Calculated properties

formula & symmetry & system & functional & result & experiment \\
\hline
tetragonal SrSiN$_2$ & I-42d & - & r²SCAN & net magnetic moment μ 0.00 μ_B/atom & - \\
orthorhombic Au$_4$Y$_3$Si$_4$ & Immm & - & r²SCAN & formation enthalpy -0.75 eV per atom & - \\
rhombohedral TaMn$_4$S$_8$ & R3m & - & r²SCAN & average volume per atom 19.8 Å3/atom & - \\
rhombohedral Mn$_2$BiNaO$_6$ & R-3 & - & r²SCAN & average volume per atom 13.2 Å3/atom & - \\
orthorhombic Fe$_2$YCa$_2$N$_5$ & Immm & - & r²SCAN & average volume per atom 12.6 Å3/atom & - \\
orthorhombic TaLaON$_2$ & Pna2$_1$ & - & PBE & theoretical bandgap energy 1.25 eV & TaLaON2 (perovskite): optical gap 2.0 eV (powder, from absorption onset wavelength, diffuse reflectance) \\
hexagonal BiBr$_3$ & P6$_3$/m & - & r2SCAN+D4 & theoretical direct gap E$_g$^dir 3.13 eV & - \\
ZnP2O6 & P1 & - & r²SCAN & average volume per atom 15.7 Å3/atom & ZnP2O6 (C2/c): volume 11.31 Å³/atom (diffraction) \\
B2 CdY & Pm-3m & - & derived from the RPA on formation and cohesion (on PBEsol's orbitals) & RPA-calculated compound formation energy ΔE$_f$ per Cd -0.81 eV & - \\
orthorhombic CrTmO$_3$ & - & - & r²SCAN & formation enthalpy -3.27 eV per atom & - \\
orthorhombic ScLuSrO$_4$ & Cmcm & - & r²SCAN & net magnetic moment μ 0.00 μ_B/atom & - \\
cubic Pd$_2$As & Fm-3m & - & r²SCAN & net magnetic moment μ 0.00 μ_B/atom & - \\
orthorhombic Sc$_2$MgPbO$_5$ & Cmcm & - & HSE06 & theoretical direct gap E$_g$^dir 4.59 eV & - \\
Mn4C & Pm-3m & - & r²SCAN & crystal density 6.02 g/cc; decomposition energy (negative if stable) -30 meV/atom; cohesive energy per atom 4.18 eV per atom; density of states at the Fermi level 0.42 per eV per atom & - \\
BaTi3Pb5 & P6/mmm & no spin & r²SCAN & theoretical bandgap energy 0.00 eV & - \\
rhombohedral Zn$_4$Na$_{13}$As$_3$ & R3m & - & PBE & crystal density 2.65 g/cc; decomposition energy (negative if stable) 43 meV/atom; cohesive energy per atom 1.60 eV per atom; density of states at the Fermi level 0.25 per eV per atom & - \\
cubic NiTlCl$_3$ & Pm-3m & transition: Néel & r2SCAN+U+rVV10 fit to orders & T_N^MF (total-energy mapping) 525 K; Weiss temperature θ from a fit to spin-configuration energies -627 K; magnon bandwidth W from a fit to the energies of magnetic configurations 136 meV; magnon velocity from energy mapping 56.9 km/s & - \\
monoclinic ZnCuBS$_3$ & Cc & - & r²SCAN & crystal density 4.13 g/cc; decomposition energy (negative if stable) 37 meV/atom; cohesive energy per atom 3.99 eV per atom & - \\
cubic CrCuTl$_2$Br$_6$ & Fm-3m & - & r2SCAN+U & highest magnetic moment on any atom 3.13 μ_B; μ$_{0M}$ 0.00 T; energetic preference for ferromagnetism over the lowest-lying alternative ordering -20 meV per magnetic atom & - \\
CsMnBr2Cl2 & R-3 & - & r²SCAN & highest magnetic moment on any atom 3.64 μ_B; μ$_{0M}$ 0.23 T; energetic preference for ferromagnetism over the lowest-lying alternative ordering 66 meV per magnetic atom & - \\
cubic Mn3AsBr3 & Pm-3m & - & r2SCAN+U & theoretical bandgap energy 1.71 eV & - \\
Rb2NaInF6 & Fm-3m & - & PBE0 & formation enthalpy -2.87 eV per atom & - \\
tetragonal Mn$_4$CsP$_3$ & P4/mmm & - & r2SCAN+rVV10 & formation enthalpy -0.66 eV per atom & - \\
monoclinic CdS$_2$O$_7$ & C2 & - & r²SCAN & crystal density 3.42 g/cc; decomposition energy (negative if stable) 16 meV/atom; cohesive energy per atom 4.09 eV per atom & - \\
orthorhombic AgSrLiTe$_2$ & Pnma & - & r2SCAN+rVV10 & formation enthalpy -1.15 eV per atom & - \\
Cs2AgAuCl6 & I4/mcm & - & r2SCAN+rVV10 & average volume per atom 29.6 Å3/atom & Cs2AgAuCl6 (Fm-3m): volume 28.53 Å³/atom (diffraction) \\
Mg3PtSiS7 & P63 & - & r2SCANh & average volume per atom 19.8 Å3/atom & - \\
tetragonal PuCsO$_4$ & P4/mbm & - & r²SCAN & net magnetic moment μ 0.00 μ_B/atom & - \\
LuSbO4 & P2/c & - & r2SCAN+rVV10 & net magnetic moment μ 0.00 μ_B/atom & - \\
tetragonal HgTlF$_2$ & I4/mmm & - & r2SCAN+rVV10 & theoretical bandgap energy 2.12 eV & - \\
monoclinic Ta$_2$Zn$_3$O$_8$ & C2/c & - & DD-r2SCANH with spin-orbit coupling & theoretical bandgap energy 6.48 eV & band gap 4.5 eV (powder, UV-Vis diffuse reflectance) \\
monoclinic AuAg$_3$Te$_2$ & P2$_1$ & - & r2SCAN+rVV10 & average volume per atom 23.1 Å3/atom & AuAg3Te2 (I4132): volume 23.37 Å³/atom (diffraction) \\